Computed values

monoclinic ordered CuGa<sub>0.5</sub>Al<sub>0.5</sub>SeS in C2, monoclinic by r²SCAN -> electrons' distance to the next band at their edge 0.95 eV, holes' least distance to the next band, among the states near their edge 0.03 eV, hole mass in the lightest direction 0.85 mₑ, hole mass in the heaviest direction 1.30 mₑ, distance from the holes' edge to the other spin's 0.00 eV, holes' distance to the next band at their edge 0.08 eV
tetragonal In<sub>2</sub>GeSe in I-42d, tetragonal by r2SCAN with spin-orbit coupling -> inversion energy by r2SCAN (negative if inverted) 0.17 eV
monoclinic SrBiO<sub>2</sub>(NO<sub>3</sub>) in Cm, monoclinic by r²SCAN -> volume 15.0 Å³/atom
K16Na16(TeSO2)(TeO3)15 in P1 by r²SCAN -> density 3.47 g/cm³, energy above competing phases 65 meV/atom, cohesive energy 3.70 eV/atom
ZnSnSbP in Cc, (10-1) surface by r²SCAN -> surface energy 0.55 J/m2
L21 Co<sub>2</sub>TaGa, (110) facet by r²SCAN -> adsorption energy of whole H2 in r2SCAN -0.45 eV
rhombohedral BiInO<sub>2</sub> in R-3m, rhombohedral, (01-18) facet by r2SCAN+rVV10 -> work function 3.88 eV
monoclinic ordered CuIn<sub>0.5</sub>Ga<sub>0.5</sub>TeSe in C2, monoclinic, interstitial H atom by the study of a defect (r2SCAN+rVV10, against HSE06's band edges) -> defect's formation energy in mid-gap, under the growth that favours it 1.72 eV
TiV6W5 in Immm, compare: elements by GGA-PBEsol -> volume in PBEsol 14.22 Å³ per atom, formation energy in PBEsol -0.057 eV per atom, largest moment on an atom in PBEsol 0.00 μB
BaNiGe in Pnma by r²SCAN -> volume 25.3 Å³/atom; vs measured: volume 25.03 Å³/atom (293 K, diffraction)
rhombohedral Zr<sub>2</sub>Zn<sub>3</sub>Ga in R-3m, rhombohedral, (01-15) facet by r²SCAN -> work function 3.91 eV
Zn8PdSc15O32 in C2/m by r²SCAN -> bulk modulus 165 GPa
Cu4Al in P213, (221) surface by r²SCAN -> surface energy 1.70 J/m2
tetragonal ordered Ga<sub>2</sub>Sn<sub>0.125</sub>Ge<sub>0.875</sub>S in I-4, tetragonal by r2SCANh -> volume 22.3 Å³/atom
half-Heusler TiNiSn in F-43m, cubic, (100) facet, nonmagnetic calculation by r2SCAN+rVV10 -> surface energy 2.28 J/m2
rhombohedral YMoO<sub>3</sub> in R-3, rhombohedral by r2SCAN+U -> largest atomic moment 1.77 μB, magnetisation 0.00 T, lead of parallel spins over the best other order -53 meV per magnetic atom